Computed values

Compound  Space group  Case  Method  Remark  Result  measured
zinc-blende CdTe  -  +1% equibiaxial strain in (110)  DFT-PBE  -  volume 36.5 Å³ per atom  unstrained CdTe (F-43m): volume 34.01 Å³/atom (diffraction)
BaSrNiAsO6  F-43m, No. 216  uniaxially strained by +3% along [001]  LAK  doubtful  density of states within about 0.2 eV of the Fermi energy 0.173 states/eV per atom  -
GeSi3O8  P3, No. 143  uniaxially strained by +0.8% along [0001]  DFT-PBEsol  -  a 5.051 angstrom; cell length c 8.826 angstrom; crystal density 2.426 g/cc; ⟨dNN⟩ 1.629 angstrom; d_min(O–first shell) 1.614 angstrom; longest O bond length in the first coordination shell 1.741 angstrom  -
WMoS3Se  P3m1, No. 156  +2% equibiaxial strain in (0001)  DFT (LDA)  -  direction-averaged hole mass mh (harmonic mean) 0.624 m_0  -
Cd4ZnTe5  Cm, No. 8  -  MACE-MPA-0 (machine-learned potential)  -  arithmetic mean of the Voigt and Reuss shear moduli 13.30 GPa; isotropic Young's modulus in the Voigt–Reuss–Hill (VRH) scheme 35.48 GPa  -
MgCdTe2  P3m1  -  DFT-PBEsol  doubtful  one-third of the trace of the high-frequency dielectric tensor 6.916; orientationally averaged refractive index in the long-wavelength limit 2.630  -
HfSTe  -  2D form, both in-plane lattice constants changed by +1%  DFT-PBE  without LO-TO splitting  ω_max(Γ) 277 cm^-1  -
HfTiVTe6  P3m1  -  PBE+D3(BJ)  -  formation enthalpy -0.59 eV/atom  -
Mn2P2S3Se3  Cm, No. 8  -1% equibiaxial strain in (001)  PBE0  doubtful: the step to a band edge, which was taken from another method's bands, may not hold here  calculated VBM–CBM gap 2.97 eV  -
LaNi2Sn2  I4/mmm, No. 139  under an applied pressure of 2 GPa  DFT (LDA)  -  density of states within about 0.2 eV of the Fermi energy 0.770 states/eV per atom  -
In2GaPSb2  P3m1  -  PET-MAD-S 1.6 (machine-learned potential)  -  C44 23.04 GPa; Hill-averaged Poisson ratio 0.285; empirical-model Hv 3.759 GPa; polycrystalline longitudinal elastic wave velocity vl 3.940 km/s; vt (polycrystal) 2.160 km/s; Debye temperature from elastic constants 231.3 K  -
In2Ga3AsN4  P1, No. 1  uniaxially strained by +1.6% along [001]  HSE06@PBE  -  calculated VBM–CBM gap 1.11 eV  -